DFT results

Fe₅Zn₃Sb in I4/m by r²SCAN → magnetic moment 1.5 μB per atom
LiMg₂Hf₂TaN₆ in Fddd by GGA-PBEsol → shear modulus 145 GPa, Young's modulus 351 GPa
BaCaSi2N4 in P21/c by r2SCAN+rVV10 → computed band gap 3.7 eV
BeSe(213̄0) slab in P6₃/mmc by r²SCAN (remark: perhaps lowered by a distortion) → surface energy 0.2 J/m²
Bi2Cr5O18 in P1 by r2SCAN+rVV10 → formation energy -1.7 eV per atom
Sc₂Zr₃Pb₂B₈(0001) slab in P6̄m2 by r²SCAN → work function 4.4 eV
HfZr₂Ni₂ in C2/m by r²SCAN → shear modulus 41 GPa, Young's modulus 110 GPa
Zr₂TiN₃ in Immm, helium in an interstitial position by r²SCAN → change of the cell's net moment with one He atom added 0.00 μB
Sc3As2S in Immm, (103) surface by r2SCAN+rVV10 → surface energy 0.9 J/m²
orthorhombic LiGaSe₂ by QSGW with the vertex → band gap by QSGW with the vertex 3.97 eV, least direct gap by QSGW with the vertex 3.97 eV; vs observed: band gap 3.66 eV (at 80 K, from the optical absorption edge, on a single crystal), band gap 3.34 eV (single crystal, 298 K)
Rb(HNO₃)₃(NO₃) in R3 by r2SCAN+rVV10 → hole self-trapping energy 1.76 eV, depth of the self-trapped hole's level 3.31 eV
cubic perovskite AgNiF₃ by r2SCAN+U → volume 12 Å³ per atom
Sr₂TeF₂ in P3̄m1 by r2SCAN+rVV10 → formation energy -3.3 eV per atom
AgBi₂Te₄ in R3̄m by r2SCAN+rVV10 → volume 31 Å³ per atom
Ba₃Ni₂PtO₉ in P6₃/mmc, face: (2 1 6) by r2SCAN+U, with faces that a learned potential relaxed and DFT didn't → formation energy of a 5 nm particle, from slabs that a learned potential relaxed and DFT didn't -1.729 eV per atom
TlHo₂(AsO₄)₃ in Fddd by r2SCAN+rVV10, averaged at 300 K → mean hole mass 3.72 mₑ
CsNa2Li9Si12O30 in P-1 by r2SCAN+rVV10 → formation energy -2.8 eV per atom
CaBi2S4 in R-3m by r2SCAN+rVV10 → formation energy -1.0 eV per atom
cubic Lu₂Ge₂O₇(110) slab by r²SCAN → surface energy 1.4 J/m²
K2CuVSe4 in Fddd, (012) surface by r²SCAN → surface energy 0.2 J/m²
La₂TaRu₃ in R3̄m by r2SCAN+rVV10 → formation energy -0.2 eV per atom
LiHgBO₃ in C2/c by r²SCAN → formation energy -1.8 eV per atom
BaSrTe2 in R-3m by r2SCAN+rVV10 → volume 40 Å³ per atom
Cs₂Zr₂₇Bi₁₈N₁₈ in P3m1 by r²SCAN → magnetic moment 0.0 μB per atom
Y₂S₃ in Pnma by r²SCAN → volume 22 Å³ per atom; vs observed: Y2S3 (P21/m): volume 23.57 Å³/atom (293 K, diffraction)
Li₂Mo₃Te₄ in P1̄ by r²SCAN → magnetic moment 0.0 μB per atom
MgAl₂O₄ in Cmm2 by HSE → volume 9 Å³ per atom; vs observed: MgAl2O4 (Fd-3m): volume 9.42 Å³/atom (diffraction)
Ba₂Ti₅O₇N₂ in Fmm2 by r²SCAN → volume 12 Å³ per atom
TlSmSe₂ in R3̄m by r²SCAN → density 7.04 g/cm³, energy above competing phases -62 meV/atom; vs observed: TlSmSe2 (monoclinic): density 6.94 g/cm³ (X-ray)
HfTi14Sn4TcO40 in P-1 by r²SCAN → bulk modulus 194 GPa
Li2Zn11Ni9Al2O24 in P-3m1 by r2SCAN+U → magnetic moment 0.0 μB per atom
BiMg6ScO9 in P21/m by r2SCAN+U → density 4.52 g/cm³